Computed values

CoMn2O4 [I41/amd] by r2SCAN+U → bulk modulus B 155 GPa
K<sub>2</sub>P<sub>2</sub>S<sub>6</sub> [#71] by r2SCAN+rVV10 → bulk modulus B 17 GPa
Ba<sub>3</sub>Ga<sub>2</sub>O<sub>5</sub>F<sub>2</sub> [#139] by r²SCAN → E<sub>f</sub> -2.91 eV per atom
211 MAX phase Nb<sub>2</sub>AlC by r²SCAN → net spin moment 0.00 μB/atom
YAu<sub>3</sub>Ga<sub>2</sub> [#12], (51-1) surface by r²SCAN → surface energy 0.98 J/m^2
GaAl<sub>4</sub>Sb<sub>5</sub> [#44] by r²SCAN → E<sub>f</sub> -0.26 eV per atom
KZnSb [#187], (0001) surface by r²SCAN → surface energy 0.38 J/m^2
Li<sub>2</sub>SrSnSe<sub>4</sub> [#121] by r²SCAN → E<sub>f</sub> -1.32 eV per atom
BaMo3O10 [P21/c] by r²SCAN → bulk modulus B 51 GPa
LiZnPS4 [I-4] by HSE → calculated band-gap energy 3.85 eV; vs lab value: optical gap = 3.38 eV (at an unstated temperature)
nepheline (KNa<sub>3</sub>Al<sub>4</sub>Si<sub>4</sub>O<sub>16</sub>) by r2SCAN+rVV10 → crystal density 2.75 g/cm³, signed distance to the hull of all other phases (positive above) -5 meV/atom, cohesive energy E<sub>c</sub> 6.03 eV per atom; vs lab value: density = 2.571 g/cm³ (nepheline, hexagonal, 298 K, bulk density of the crystal)
Cu4ZrSe4 [I-42m] by r²SCAN (remark: the crystal is unstable) → reaction energy for release of solid selenium 0.00 eV per Se atom
beta-Li<sub>3</sub>PO<sub>4</sub> [#31] by diffusion Monte Carlo on cohesion (with LDA's fixed nodes, against r2SCAN) → DMC correction to the cohesive energy 0.05 eV per atom
C15b GdMgNi<sub>4</sub> by r²SCAN → maximum local magnetic moment 7.10 Bohr magnetons, saturation magnetic polarisation J<sub>s</sub> 0.88 T, Fermi-level spin polarization magnitude 53 %, energy of the lowest non-ferromagnetic order relative to the ferromagnetic state 20 meV per magnetic atom
Pt3In2 [P63/mmc], (10-11) surface by r²SCAN → surface energy 1.27 J/m^2
HfIrZn [#62] by r²SCAN → bulk modulus B 173 GPa